Q: What does SevenNet-0 (machine-learned potential) give for rocksalt VC in Fm-3m?
A: The elastic stiffness constant C11 is 376.4 GPa, the elastic stiffness constant C12 is 245.3 GPa and the elastic stiffness constant C44 is -18.30 GPa.

Experiment gives LaFeO3 (orthorhombic perovskite, Pnma) a saturation moment per atom of 0.0088 μB (single crystal, in a saturating field, weak ferromagnetic moment of canted antiferromagnet).
Task: estimate the DFT-HSE06 result for cubic LaFeO3 in Pm-3m.
Answer: magnetic moment per atom 1.00 μ_B/atom

When NbN (Fm-3m) is measured, the volume is 10.50 Å³/atom (diffraction).
Q: What does DFT-PBE give for cubic NbN in Fm-3m?
A: The volume per atom is 10.9 Å³/atom.

Q: What does DFT-PBE give for orthorhombic HfNb3O8 in Immm?
A: The volume per atom is 12.2 Å³/atom.

Task: estimate the MACE-MPA-0 (machine-learned potential) result for MnFePtNi9 in P3m1 (-1.6% biaxial strain in the (0001) plane).
Answer: strain energy 8.526 meV atom⁻¹ and average in-plane normal stress (+ tensile, − compressive) -7.648 GPa

Q: What does PET-OMat-S+D3(BJ) (machine-learned potential) give for monoclinic Sb4S4BrI3 in Pm (+1% [001] uniaxial strain)?
A: The volume per atom is 28.4 Å³/atom.

Q: What does DFT-PBEsol give for anti-rutile Ti2N?
A: The mean density of states in a window of roughly ±0.2 eV centred on EF is 0.492 states/eV per atom.

Task: estimate the DFT-PBE result for monoclinic PtPdNi2Ge4 in Pm (-2% [001] uniaxial strain).
Answer: unit cell dimension a 5.641 angstrom, unit cell dimension b 3.637 angstrom, length of lattice vector c 5.945 angstrom, calculated density 9.661 g cm⁻³, mean nearest-neighbour (NN) spacing 2.440 angstrom and shortest Ni nearest-neighbour distance 2.444 angstrom

Task: estimate the DFT-PBEsol result for trigonal Sn2Si3C4Ge in P3m1 (-2.25% equibiaxial strain in (0001)).
Answer: mean density of states in a window of roughly ±0.2 eV centred on EF 0.145 states/eV per atom

Measurements on Sn (I41/amd) find a volume of 27.05 Å³/atom (diffraction).
Q: What does PBE+D3(BJ) give for white tin (Sn)?
A: The volume per atom is 27.9 Å³/atom.

Task: estimate the PET-OMAD-S+D3(BJ) (machine-learned potential) result for In2AlAsSb2 in Imm2 (+1.2% biaxial strain in the (100) plane).
Answer: strain energy 2.430 meV atom⁻¹ and average in-plane normal stress (+ tensile, − compressive) 1.125 GPa

Q: What does DFT-PBE give for hexagonal YVTe4 in P-6m2 (under an applied pressure of 1.5 GPa)?
A: The calculated density is 6.230 g cm⁻³, the mean nearest-neighbour (NN) spacing is 2.896 angstrom and the average of the 6 shortest interatomic distances from the V site is 2.745 angstrom.

Q: What does PET-OMat-S (machine-learned potential) give for monoclinic In2YAl3N6 in Cm (-0.5% equibiaxial strain in (001))?
A: The volume per atom is 13.4 Å³/atom.

Q: What does WC give for Ru5Mo in P-3m1 (on the lattice of Ru5Co)?
A: The calculated bandgap is 0.00 eV.

Task: estimate the PBE+D3(BJ) result for orthorhombic NbW2MoSe8 in Pmm2 (-1.5% equibiaxial strain in (010)).
Answer: volume per atom 19.6 Å³/atom

Q: What does rVV10 give for tetragonal Na2ScBiSb in P4/nmm (under an applied pressure of 1.5 GPa)?
A: The mean density of states in a window of roughly ±0.2 eV centred on EF is 0.822 states/eV per atom.

Task: estimate the DFT (LDA) result for 1T-HfS2 in P-3m1 (+3.38% shear strain between [1-100] and [11-20]).
Answer: strain energy 4.609 meV atom⁻¹ and shear stress 2.107 GPa

Q: What does PBE+D3(BJ) give for monoclinic NbPtTe4 in C2/m?
A: The formation energy is -0.24 eV per atom.

Task: estimate the DFT-PBE result for B3Al2As5 in C2.
Answer: mh* (harmonic average over directions) 0.234 m_0, Hill-averaged shear modulus GH 71.17 GPa, modulus of elasticity (Hill average) 171.6 GPa, νH 0.205 and Vickers hardness (empirical model) 10.75 GPa

Task: estimate the DFT-PBE result for trigonal TiWC in P3m1.
Answer: bulk resistivity × MFP, basal plane 51.73 10⁻¹⁶ Ω m² and out-of-plane (c-axis) ρλ product 38.23 10⁻¹⁶ Ω m²

As measured, unstrained LaTa3O9 (perovskite) has a band gap of 3.87 eV.
Q: What does PBE0@PBE give for monoclinic LaTa3O9 in C2/m (-1% [010] uniaxial strain)?
A: The calculated bandgap is 4.87 eV.

Q: What does DFT-PBEsol give for tetragonal TiTaNbCo9 in P4mm?
A: The formation energy is -0.26 eV per atom.

Task: estimate the DFT-r2SCAN result for CuBiTe2 in R-3m.
Answer: volume per atom 26.9 Å³/atom

Q: What does DFT-r2SCAN give for cubic K2SnBr6 in Fm-3m?
A: The volume per atom is 33.4 Å³/atom.